Nb$_2$Si (I4/mcm) was studied in v2-sregTM, where its density of states within about 0.2 eV of the Fermi level equals 0.677 states/eV per atom.

Co2Au5Si (Pbam) was studied in DFT (LDA), where its net magnetic moment equals 0.20 μB per atom.

Within EAM (force field), fluorite-type PtAl2 (Fm-3m) is found to have an elastic constant C11 of 132.5 GPa, an elastic constant C12 of 112.3 GPa and an elastic constant C44 of -21.97 GPa.

Within HSE06+D3(BJ), Ti$_2$NbSnS$_8$ (P2/m) is found to have a volume of 18.9 Å³ per atom.

Within DFT (PBEsol), Ir$_3$Fe$_3$Pt (Cmcm) is found to have a net magnetic moment of 0.00 μB per atom.

Nb$_3$Cr$_2$ (I4/mmm) was studied in HLE17, where its density of states within about 0.2 eV of the Fermi level equals 0.931 states/eV per atom.

SrMg$_2$Sb$_2$O$_8$ (R$\bar{3}$) was studied in mBEEF, where its mean electron effective mass equals 0.42 electron masses.

Within DFT (PBEsol), Sc2NiAl3 (R-3m) is found to have an elastic constant C33 of 214.1 GPa, an elastic constant C44 of 68.41 GPa, a Poisson's ratio (Hill average) of 0.224, a longitudinal speed of sound in a polycrystal of 7.218 km/s, a transverse speed of sound in a polycrystal of 4.303 km/s and an elastic Debye temperature of 558.4 K.

Within DFT (r2SCAN), Ti$_2$BiSb$_3$ (Fmm2) is found to have a density of states within about 0.2 eV of the Fermi level of 0.311 states/eV per atom.

PbMgS$_2$ (P3m1) (P = 8 GPa) was studied in DFT (r2SCAN), where its hole mass (harmonic mean over directions) equals 0.531 m_e.

Within DD-r2SCANH, hexagonal ZnS (+1.2% [1$\bar{1}$00]/[11$\bar{2}$0] shear strain) is found to have a computed band gap of 3.78 eV. In experiments on unstrained ZnS (2H, P63mc), the band gap is 3.91 eV (2 K, gap at Gamma).

Within AM05, MgAg$_2$MoSe$_4$ (I$\bar{4}$) (remark: not the ground state) is found to have a net magnetic moment of 0.23 μB per atom.

ScSiS$_3$ (P$\bar{3}$1m) was studied in SCAN+rVV10, where its formation energy equals -1.46 eV per atom.

C$_{18}$H$_{16}$N$_4$O$_2$ (P$\bar{1}$) (P = 6 GPa) was studied in GLLB-SC, where its computed smallest direct gap equals 2.247 eV.

Within hybrid DFT (HSE06), HfZrFe4 (P-3m1) is found to have a computed band gap of 0.00 eV.

OsTlCl$_6$ (R$\bar{3}$m) was studied in HLE17, where its largest spin moment on one atom equals 2.010 μB.

Co$_5$Al$_7$ (Amm2) was studied in HSE12, where its computed band gap equals 0.00 eV.

Within DFT (PBEsol), In2AlP2As (P3m1) (+1.6% biaxial strain in the (0001) plane) is found to have a hole mass (harmonic mean over directions) of 0.135 m_e, an energy relative to the unstrained cell of 5.361 meV/atom and a mean in-plane stress, positive in tension of 2.162 GPa.

Within DFT (r2SCAN), FePb (P6/mmm) (spins parallel) is found to have a net magnetic moment of 1.35 μB per atom.

SrSi2-type BaSi$_2$ was studied in HSE03, where its computed smallest direct gap equals 0.253 eV. As measured, BaSi2 (Pnma) has a smallest direct gap of 1.39 eV (film, 500 nm, 295 K, direct absorption edge from photocurrent spectrum).

Within DFT (r2SCAN), TiSi$_2$O$_6$ (C2) (remark: doubtful) is found to have a mean electron effective mass of 6.43 electron masses.

Within DFT (r2SCAN), RbCaSbBr$_6$ (P312) is found to have a shear modulus (Hill average) of 4.54 GPa, a Young's modulus (Hill average) of 12.04 GPa, an elastic constant C11 of 24.79 GPa, an elastic constant C12 of 14.36 GPa and an elastic constant C13 of 8.73 GPa.

Within DFT (PBEsol), tetragonal Zn$_3$P$_2$ (uniaxial strain ∥ [001]: -1.2%) is found to have a computed band gap of 0.20 eV. Experiment gives unstrained Zn3P2 (P42/nmc) a band gap of 1.51 eV (300 K).

DyAuPb (F-43m) was studied in PBEsol+SOC, where its net magnetic moment equals 1.55 μB per atom.

Within r2SCAN-L, Ge$_2$MnReO$_6$ (Fm$\bar{3}$m) (remark: doubtful) is found to have a net magnetic moment of 0.10 μB per atom.

Within optB86b-vdW+U, C$_{10}$H$_{24}$N$_2$NiO$_6$ (C2) (P = 3 GPa) is found to have a largest spin moment on one atom of 1.791 μB.

Within SevenNet-l3i5 (machine-learned potential), Mn$_2$Zr$_2$CSn$_2$ (I4/mmm) (remark: doubtful: the cell is unstable against strain in DFT) is found to have a bulk modulus of 138 GPa.

CrPt$_6$As (P4/mmm) was studied in DFT (PBEsol), where its formation energy equals -0.10 eV per atom.

Within rVV10, C$_{13}$H$_{16}$Ru (P2$_1$2$_1$2$_1$) (P = 4 GPa) is found to have a computed band gap of 2.92 eV.

Within DFT (r2SCAN), LiAs3O8 (C2/m) (-3% biaxial strain in the (001) plane) (remark: doubtful: two programs disagree under PBEsol) is found to have an energy relative to the unstrained cell of 18.45 meV/atom.

Within MACE-MPA-0 (machine-learned potential), Ti$_4$C$_2$AsSe (P$\bar{6}$m2) is found to have a shear modulus (Hill average) of 107.9 GPa, a Young's modulus (Hill average) of 266.8 GPa, an elastic constant C11 of 303.1 GPa, an elastic constant C12 of 99.05 GPa, an elastic constant C13 of 108.0 GPa and an elastic constant C33 of 283.4 GPa.

Hf$_2$Zr$_2$C$_3$O (R$\bar{3}$m) (P = 15 GPa) was studied in DFT (PBEsol), where its density of states within about 0.2 eV of the Fermi level equals 0.281 states/eV per atom, its shear modulus (Hill average) equals 187.0 GPa, its Young's modulus (Hill average) equals 462.9 GPa, its elastic constant C11 equals 546.0 GPa, its elastic constant C12 equals 154.6 GPa and its elastic constant C13 equals 192.1 GPa.